{"formula": "cubic Ni", "sg": "Fm-3m, No. 225", "xc": "DFT-r2SCAN", "D(E) averaged from about 0.2 eV below to about 0.2 eV above EF [states/eV per atom]": 1.264, "average electron speed at the Fermi level [10⁵ m/s]": 3.461, "near-EF spin polarization [%]": -77.62, "largest atomic spin magnetic moment [μ_B]": 0.759, "lab value": "ordered moment = 0.6 μB (for Ni, reduced to saturation at 0 K)"}
{"formula": "Ru3Ni", "sg": "Immm", "xc": "TPSS", "D(E) averaged from about 0.2 eV below to about 0.2 eV above EF [states/eV per atom]": 1.087, "average electron speed at the Fermi level [10⁵ m/s]": 3.515}
{"formula": "hexagonal NaPt3Al", "sg": "P6/mmm, No. 191", "xc": "TPSS", "remark": "doubtful", "D(E) averaged from about 0.2 eV below to about 0.2 eV above EF [states/eV per atom]": 0.330}
{"formula": "Lu2SbBi", "sg": "R-3m", "xc": "PBEsol+D3(BJ)", "D(E) averaged from about 0.2 eV below to about 0.2 eV above EF [states/eV per atom]": 0.157, "average electron speed at the Fermi level [10⁵ m/s]": 7.530}
{"formula": "TaCrN2", "sg": "P4/mmm", "case": "+3% biaxial strain in the (001) plane", "xc": "DFT (LDA)", "D(E) averaged from about 0.2 eV below to about 0.2 eV above EF [states/eV per atom]": 0.477, "average electron speed at the Fermi level [10⁵ m/s]": 5.873, "near-EF spin polarization [%]": 4.24, "largest atomic spin magnetic moment [μ_B]": 2.271}
{"formula": "rhombohedral MgAl", "sg": "R-3m, No. 166", "xc": "AM05", "D(E) averaged from about 0.2 eV below to about 0.2 eV above EF [states/eV per atom]": 0.403, "average electron speed at the Fermi level [10⁵ m/s]": 11.94}
{"formula": "rhombohedral TiAl", "sg": "R-3m, No. 166", "xc": "DFT-r2SCAN", "D(E) averaged from about 0.2 eV below to about 0.2 eV above EF [states/eV per atom]": 1.029, "average electron speed at the Fermi level [10⁵ m/s]": 2.927, "energy relative to the P-6m2 phase [meV per atom]": 70.79}
{"formula": "monoclinic Ti3IrSi4", "sg": "Pm, No. 6", "xc": "WC", "D(E) averaged from about 0.2 eV below to about 0.2 eV above EF [states/eV per atom]": 0.557}
{"formula": "trigonal SnC2", "sg": "P-3m1, No. 164", "xc": "DFT-PBE", "D(E) averaged from about 0.2 eV below to about 0.2 eV above EF [states/eV per atom]": 0.193}
{"formula": "tetragonal NiPd2Zn", "sg": "P4/mmm, No. 123", "xc": "DFT-PBE", "D(E) averaged from about 0.2 eV below to about 0.2 eV above EF [states/eV per atom]": 0.782, "average electron speed at the Fermi level [10⁵ m/s]": 2.799, "near-EF spin polarization [%]": -27.49}
{"formula": "tetragonal KAg2BN2", "sg": "I4/mmm, No. 139", "xc": "DFT-PBEsol", "remark": "doubtful", "D(E) averaged from about 0.2 eV below to about 0.2 eV above EF [states/eV per atom]": 0.074}
{"formula": "cubic ordered Sn0.5Ge0.5", "sg": "F-43m, No. 216", "xc": "WC", "D(E) averaged from about 0.2 eV below to about 0.2 eV above EF [states/eV per atom]": 0.048}
{"formula": "B2 RuAl", "case": "-1% uniaxial deformation along [111]", "xc": "DFT-PBE", "D(E) averaged from about 0.2 eV below to about 0.2 eV above EF [states/eV per atom]": 0.807, "average electron speed at the Fermi level [10⁵ m/s]": 5.479, "E(ε) − E(0) [meV per atom]": 1.407, "σ (uniaxial, tension positive) [GPa]": -3.286}
{"formula": "IrCo2Ga3", "sg": "P4/mmm", "case": "at 9 GPa", "xc": "DFT-r2SCAN", "D(E) averaged from about 0.2 eV below to about 0.2 eV above EF [states/eV per atom]": 0.349, "near-EF spin polarization [%]": 33.87, "largest atomic spin magnetic moment [μ_B]": 0.689}
{"formula": "hexagonal AgCdN", "sg": "P-6m2, No. 187", "xc": "r²SCAN+D3(BJ)", "D(E) averaged from about 0.2 eV below to about 0.2 eV above EF [states/eV per atom]": 0.060}
{"formula": "MoTe2", "case": "nanosheet, biaxial strain ε∥ = +6%", "xc": "DFT (LDA)", "D(E) averaged from about 0.2 eV below to about 0.2 eV above EF [states/eV per atom]": 0.424}
{"formula": "monoclinic Ir2Cu3Al3", "sg": "C2/m, No. 12", "xc": "DFT-r2SCAN", "D(E) averaged from about 0.2 eV below to about 0.2 eV above EF [states/eV per atom]": 0.274}
{"formula": "Hf2TiSe4Te2", "sg": "P3m1", "case": "+2.4% biaxial strain in the (0001) plane, other dimensions held", "xc": "rev-vdW-DF2", "remark": "doubtful", "D(E) averaged from about 0.2 eV below to about 0.2 eV above EF [states/eV per atom]": 0.169}
{"formula": "hexagonal ScB3N4", "sg": "P-6m2, No. 187", "xc": "DFT-r2SCAN", "D(E) averaged from about 0.2 eV below to about 0.2 eV above EF [states/eV per atom]": 0.132}
{"formula": "Fe2Ni", "sg": "P-3m1", "xc": "PW91", "D(E) averaged from about 0.2 eV below to about 0.2 eV above EF [states/eV per atom]": 0.964, "average electron speed at the Fermi level [10⁵ m/s]": 3.060, "near-EF spin polarization [%]": -68.12, "largest atomic spin magnetic moment [μ_B]": 2.609, "energy relative to the I4/mmm phase [meV per atom]": 61.34}
{"formula": "hexagonal GaGeN2", "sg": "P63/mmc, No. 194", "xc": "DFT-PBEsol", "D(E) averaged from about 0.2 eV below to about 0.2 eV above EF [states/eV per atom]": 0.347}
{"formula": "orthorhombic ordered FeSe0.5Te0.5", "sg": "Pmmn, No. 59", "case": "-1.6% uniaxial deformation along [001]", "xc": "DFT-PBEsol", "D(E) averaged from about 0.2 eV below to about 0.2 eV above EF [states/eV per atom]": 0.986, "near-EF spin polarization [%]": -19.25, "largest atomic spin magnetic moment [μ_B]": 1.548, "E(ε) − E(0) [meV per atom]": 1.645, "σ (uniaxial, tension positive) [GPa]": -2.048}
{"formula": "hexagonal AuPd4In3", "sg": "P-6m2, No. 187", "case": "5 GPa", "xc": "DFT-PBEsol", "D(E) averaged from about 0.2 eV below to about 0.2 eV above EF [states/eV per atom]": 0.651}
{"formula": "cubic Ga3SbN4", "sg": "P-43m, No. 215", "case": "cell parameters taken from Ga3AlN4", "xc": "DFT-PBE", "D(E) averaged from about 0.2 eV below to about 0.2 eV above EF [states/eV per atom]": 0.340}
{"formula": "orthorhombic ordered Ta0.5Nb0.5O2", "sg": "Cmmm, No. 65", "xc": "LAK", "D(E) averaged from about 0.2 eV below to about 0.2 eV above EF [states/eV per atom]": 0.442}
{"formula": "orthorhombic WNb", "sg": "Cmmm, No. 65", "xc": "DFT-PBEsol", "D(E) averaged from about 0.2 eV below to about 0.2 eV above EF [states/eV per atom]": 0.597, "average electron speed at the Fermi level [10⁵ m/s]": 7.683}
{"formula": "L10 NiZn", "xc": "DFT-PBEsol", "D(E) averaged from about 0.2 eV below to about 0.2 eV above EF [states/eV per atom]": 0.297, "average electron speed at the Fermi level [10⁵ m/s]": 7.507, "ħω_p (directional average) [eV]": 6.438, "free-carrier plasma energy in the ab plane [eV]": 5.536, "intraband plasma frequency ωp (E ∥ c) [eV]": 7.941, "product of resistivity and electron mean free path, averaged over directions [10⁻¹⁶ Ω m²]": 9.468}
{"formula": "tetragonal ScVCd", "sg": "I4mm, No. 107", "xc": "DFT-PBEsol", "D(E) averaged from about 0.2 eV below to about 0.2 eV above EF [states/eV per atom]": 0.769, "average electron speed at the Fermi level [10⁵ m/s]": 2.524}
{"formula": "tetragonal CuAsTe2", "sg": "P-4m2, No. 115", "xc": "rSCAN", "D(E) averaged from about 0.2 eV below to about 0.2 eV above EF [states/eV per atom]": 0.276, "average electron speed at the Fermi level [10⁵ m/s]": 4.232}
{"formula": "alpha-Ti", "sg": "P63/mmc", "xc": "PBE+SOC", "D(E) averaged from about 0.2 eV below to about 0.2 eV above EF [states/eV per atom]": 1.035}
{"formula": "monoclinic TiTaAl6", "sg": "C2/m, No. 12", "xc": "DFT-r2SCAN", "D(E) averaged from about 0.2 eV below to about 0.2 eV above EF [states/eV per atom]": 0.300}
{"formula": "hexagonal MoPt", "sg": "P-6m2, No. 187", "case": "-3% equibiaxial strain in (0001)", "xc": "DFT-PBEsol", "D(E) averaged from about 0.2 eV below to about 0.2 eV above EF [states/eV per atom]": 0.767, "average electron speed at the Fermi level [10⁵ m/s]": 5.859, "E(ε) − E(0) [meV per atom]": 50.85, "mean biaxial stress (tension positive) [GPa]": -18.73}